Computed values

We ran r2SCAN on a scandium-for-hafnium substitution in orthorhombic perovskite SrHfO₃ (space group Pnma) (1 in 8) and found that its unit-cell parameter a is 5.798 Å, its lattice parameter b is 8.168 Å, its c lattice constant is 5.770 Å, its mean dopant–neighbour distance over the 6 closest atoms is 2.099 Å and its lattice volume change on a per-atom basis is 0.078 %. When a sheet of As₄Te₃Se₃ is calculated with PET-OMAD-S (machine-learned potential), the ΔE_mix vs. isostructural 2D As₂Se₃ and 2D As₂Te₃ is 5.732 meV/atom. When rock-salt SrSe (space group Fm-3m) is calculated with LDA, the average volume per atom is 28.9 Å3/atom. Experimentally, it has a volume of 30.23 Å³/atom (diffraction). When a lanthanum-for-hafnium substitution in HfO₂ (space group P4₂/nmc) (1 in 8) is calculated with AM05, the net spin magnetic moment per cell is 1 μB and the largest on-site spin moment is 0.094 μB. We ran LDA on a sheet of Fe₂PCl (space group P4mm) (2 layers) and found that its total magnetic moment per atom is 1.20 μB/atom. We ran PBE on GaBAs₂ (space group P4̄m2) and found that its calculated widest band gap in the vicinity of the Fermi level is 0.391 eV and its calculated energy of the lowest unoccupied state relative to the highest occupied state is 0.391 eV. When a neutral silicon vacancy defect in Ge₅Si (space group P3̄m1) (36-atom cell) is calculated with r2SCAN, the average outward displacement of the defect's nearest neighbors is -0.217 Å and the largest displacement magnitude among host-lattice atoms is 0.385 Å. When TiPdSi₂(010) surface (space group P2₁/m) (7.0 Å film) is calculated with PBEsol, the electron work function is 4.55 eV. When a neutral silicon vacancy defect (next to 1 Ge, 4 Si, 4 Ta and 1 W) in Ta₂W₃Ge₅Si₅ (space group Cm) (45-atom cell, from the pure elements) is calculated with PBEsol, the energy of formation is 3.19 eV. We ran PBEsol on a (110) film of Co₂GaAl (about 8 Å thick, with In for the outermost Al) and found that its mean nearest-neighbor separation is 2.425 Å, its separation of the outermost nuclei along the surface normal is 7.017 Å and its nearest-neighbour distance from a substitution site to the rest of the slab is 2.570 Å. When Ir₄Pd₄Ge₃Si₅ (space group Pm) is calculated with PET-OMat-S (machine-learned potential), the Voigt–Reuss–Hill shear modulus is 67.99 GPa, the VRH-averaged elastic modulus E is 179.0 GPa and the highest Γ-point phonon frequency of the simulation cell is 391.6 cm-1. When a sheet of α-PtO₂ (space group P3̄m1) (5 layers) is calculated with WC, the E_vac − E_CBM is 5.83 eV. When a sheet of Bi₂Sb₄Te₅Se₄ is calculated with PET-OMAD-S (machine-learned potential), the ΔE_mix vs. isostructural 2D Bi₂Sb₄Te₉ and 2D Bi₂Sb₄Se₉ is 10.68 meV/atom. When a neutral sodium vacancy defect in rock-salt NaBr (32-atom cell, Na-rich) is calculated with PBE, the energy of formation is 4.29 eV. We ran PBEsol on SnSi₂Ge₃ (space group P1) and found that its unit-cell parameter a is 4.040 Å, its lattice parameter b is 8.105 Å and its c lattice constant is 9.075 Å. We ran vdW-DF-cx on Si substituting for Al (4-fold site) in BaAl4 (space group I4/mmm) (2.08% Si) and found that its electronic density of states near the Fermi level (within about 0.4 eV) is 0.279 states/eV per atom.